DFT results

When NaTa3O8 (space group Pmmn, no. 59) (+2.4% strain applied along the [010] axis) is calculated with PBEsol, the atomic volume is 14.4 Å³/atom. As measured, unstrained NaTa3O8 (Ibam) has a volume of 11.05 Å³/atom (diffraction).

We ran LDA on a sheet of SnPbSSe (-0.75% biaxial strain in its plane) and found that its electron band mass is 0.15 m0.

When wurtzite GaAs (-1.2% (0001) biaxial strain) is calculated with Tersoff (force field), the atomic volume is 22.2 Å³/atom. Experimentally, unstrained GaAs (F-43m) has a volume of 22.59 Å³/atom (diffraction).

We ran PBEsol on Co2Pt3Al5 (space group Cmmm, no. 65) (lattice fixed to that of Co2Ni3Al5) and found that its avg. NN distance rNN is 2.387 Å and its avg. NN distance at the Pt site (8 neighbors) is 2.508 Å.

We ran PBE on ordered Ge0.5Si0.5O2 (space group C2, no. 5) (+0.75% strain applied along the [100] axis) and found that its electron band mass is 0.60 m0.

When ordered GeS0.5Se0.5 (space group P4/mmm, no. 123) is calculated with PET-OMat-S (machine-learned potential), the elastic constant C44 is 20.81 GPa, the polycrystalline Poisson's ratio ν (Hill average) is 0.285, the vL (polycrystal) is 4.803 km/s, the polycrystalline transverse sound velocity is 2.632 km/s and the elastic Debye temperature θD is 314.1 K.

We ran r2SCAN on CoNi2B3 (space group C2/m, no. 12) and found that its ΔHf is -0.27 eV per atom.

When ZrHfGeN (space group R3m, no. 160) is calculated with PBEsol, the lattice parameter a is 3.242 Å, the unit cell dimension c is 20.18 Å, the theoretical density is 9.665 g/cm³, the avg. NN distance rNN is 2.376 Å, the shortest N–neighbor distance in the first coordination shell is 2.202 Å and the maximum distance from N to its first-shell neighbors is 2.275 Å.

When Hf2TiN3 (space group P-3m1, no. 164) (-3% (0001) biaxial strain) is calculated with PBEsol, the computed bandgap energy is 0.00 eV.

We ran GFN1-xTB (tight binding) on a 2D sheet of NbWS4 (isotropic in-plane strain of -1.5%) and found that its DOS within ~0.2 eV of EF is 0.733 states/eV per atom, its energy relative to the unstrained structure is 3.811 meV per atom and its mean normal membrane stress (tension positive) is -1.625 N/m.

When MgBa2Ca2Pd3O8 (space group P4/mmm, no. 123) is calculated with PBEsol, the computed bandgap energy is 0.00 eV.

We ran PBEsol on Ba2Ti2Se3Te3 (space group P-6m2, no. 187) (lattice fixed to that of Ba2Zr2Se3Te3) and found that its DOS within ~0.2 eV of EF is 0.427 states/eV per atom.

When Sb2S2Te (space group I4/mmm) is calculated with PET-OMat-S (machine-learned potential), the ΔHf is 0.00 eV per atom.

We ran GFN1-xTB (tight binding) on Sn2Si3CGe4 (space group R3m) (at 6 GPa) and found that its atomic volume is 20.4 Å³/atom.

We ran PBEsol on GeTiO3 (space group Pm-3m) and found that its ΔHf is -2.10 eV per atom.

We ran PBE on ScTiN2 (space group Pmmn, no. 59) (+1% strain applied along the [010] axis) and found that its maximum distance from Sc to its first-shell neighbors is 2.244 Å and its mean transverse strain ε_trans is -0.183 %.

When BC8 Ge is calculated with GFN1-xTB (tight binding), the bulk modulus B0 is 63 GPa. In the lab, Ge (phase not stated) shows a bulk modulus of 76.8 GPa (single crystal, 73 K, from single-crystal stiffnesses).

When Fe6PtNi (space group P4/mmm, no. 123) is calculated with PBEsol, the atomic volume is 11.8 Å³/atom.

When ordered Cd0.25Zn0.75O (space group Pm, no. 6) is calculated with PBE, the ΔHf is -1.31 eV per atom.

When ordered Si0.5Ge0.25Sn0.25 (space group P3m1, no. 156) (+1% strain applied along the [0001] axis) is calculated with r2SCAN, the atomic volume is 24.3 Å³/atom.

We ran GFN1-xTB (tight binding) on TiS2 (space group P-3m1, no. 164) (+3% (0001) biaxial strain) (remark: doubtful: it relaxed to a cell whose proportions differ from the given one's by over 8%) and found that its DOS within ~0.2 eV of EF is 0.473 states/eV per atom, its mean magnitude of the group velocity on the Fermi surface is 0.967 10⁵ m/s, its energy relative to the unstrained structure is 11.94 meV per atom and its mean biaxial stress (tension positive) is 3.381 GPa.

We ran optB86b-vdW on a 2D sheet of Bi2Al2As3Br3 (remark: doubtful) and found that its EA is 4.42 eV.

When PtCu3 (space group C2/m, no. 12) ([100]–[010] shear strain: +4.5%) is calculated with EAM (force field), the energy relative to the unstrained structure is 2.831 meV per atom and the σ_shear is 1.706 GPa.

We ran r2SCAN on ordered Sn1.5Si1.5N4 (space group Pm, no. 6) (+1.2% (010) biaxial strain) (remark: doubtful) and found that its hole effective mass (harmonic mean over directions) is 1.983 m0.